DFT results

| Formula | Space group | System | Method | Remark | Result | experiment |
|---|---|---|---|---|---|---|
| Hf₃S₂Se₂Te₂ | C2/m | - | SCAN+rVV10 | - | volume 26.6 Å3/atom | - |
| MgY₃GaSi | I4/mmm | - | DFT-PBEsol | - | volume 22.9 Å3/atom | - |
| Al₂B₃As₃Sb₂ | Imm2 | at 4 GPa | HISS | doubtful | computed minimum direct band gap 0.302 eV | - |
| CrB-type niobium monoboride | - | +3% (010) biaxial strain | DFT (r2SCAN) | - | unit-cell edge length a 3.397 Å; lattice constant b 8.637 Å; unit-cell parameter c 3.262 Å; ρ_calc 7.198 g cm⁻³; ⟨d_NN⟩ 2.193 Å; minimum distance from Nb to its nearest neighbors 2.453 Å | NbB (Cmcm): a = 3.296, b = 8.722, c = 3.165 Å (polycrystal, 295 K, powder X-ray diffraction, on the paper's own axes); unstrained NbB (δ, CrB type, Cmcm): density 7.57 g/cm³ |
| La3P2S | Immm | - | DFT-PBEsol | without LO-TO splitting | highest phonon wavenumber at q = 0 (without LO–TO splitting) 259 cm^-1 | - |
| M'-gadolinium tantalate | - | applied [010]–[100] shear of +4.5% | PBEsol+SOC | - | largest atomic spin magnetic moment 6.742 Bohr magnetons; largest single-atom μ_orb (magnitude) 0.015 Bohr magnetons | - |
| ordered Sn₀.₁Ge₀.₃Si₀.₆ | R3m | - | DFT-PBEsol | - | heat of formation 0.06 eV/atom | - |
| Cu₈Ge | I4/mmm | - | DFT (LDA) | - | N(E) within ~0.4 eV of E_F 0.300 states/eV per atom | - |
| Zr2N2Se | P63/mmc | +0.5% biaxial strain in the (0001) plane | HISS | - | volume 15.1 Å3/atom | - |
| RhAg4 | I4/m | -2.4% uniaxial strain along [001] | PBEsol+DMFT | - | maximum dynamically screened moment of a d shell in the paramagnetic state 0.175 Bohr magnetons; largest instantaneous d-electron local moment 1.137 Bohr magnetons; mass enhancement m*/m 1.253 | - |
| CuInSn | P2₁/m | - | DFT-PBEsol | - | polycrystalline longitudinal sound velocity 3.491 km s⁻¹; polycrystalline transverse sound velocity 1.698 km s⁻¹; Debye temperature Θ_D from the average sound velocity 205.3 K | - |
| Nb₂MoPt | Immm | - | SG4 | - | computed band-gap energy 0.00 eV | - |
| W₂IrRu | I4/mmm | - | DFT (r2SCAN) | - | volume 14.8 Å3/atom | - |
| NbNiIrPt | Pmmm | - | DFT-PBEsol | - | volume 14.1 Å3/atom | - |
| NaBaSb | P4/nmm | on the lattice of NaBaAs | DFT (LDA) | doubtful: the gap is so narrow that the bands may be crossed or inverted | computed minimum direct band gap 0.140 eV | - |
| HfZr₃V₄Ge₄ | I4mm | - | hybrid DFT (HSE06) | - | N(E) within ~0.4 eV of E_F 0.344 states/eV per atom | - |
| Ga₅NP₃As | R3m | - | DFT-PBEsol | - | lowest ω_opt(Γ) (< 0 if imaginary) 49.80 cm^-1 | - |
| chalcopyrite cadmium tin arsenide | - | - | hybrid DFT (HSE06) | - | computed band-gap energy 0.26 eV | band gap 0.26 eV (chalcopyrite) |
| Ba₃La | Fm-3m | - | DFT-PBEsol | - | volume 49.5 Å3/atom | - |
| WPtCu | P4/nmm | +2% (110) biaxial strain | r2SCAN-L | - | N(E) within ~0.2 eV of E_F 0.486 states/eV per atom; strain energy per atom 7.227 meV/atom; direction-averaged in-plane stress σ_ip (positive for tension) 3.811 GPa | - |
| Nb3Ir | Pm-3n | -0.5% biaxial strain in the (001) plane | DFT-PBEsol | - | volume 16.6 Å3/atom | unstrained Nb3Ir (Pm-3n): volume 16.89 Å³/atom (diffraction) |
| La3FeGe | P4mm | on the lattice of La3FeSn | DFT (r2SCAN) | doubtful | ⟨d_NN⟩ 2.685 Å | - |
| Al₂SiTe | I-42d | applied [001]–[100] shear of +0.75% | PET-OMat-S (machine-learned potential) | - | lowest ω_opt(Γ) (< 0 if imaginary) 72.47 cm^-1 | - |
| ordered Mg₀.₅Zn₀.₅S | I-42d | - | DFT (r2SCAN) | - | average high-frequency dielectric constant 4.507; mean long-wavelength refractive index 2.123; Δn (n_e − n_o) 0.015 | - |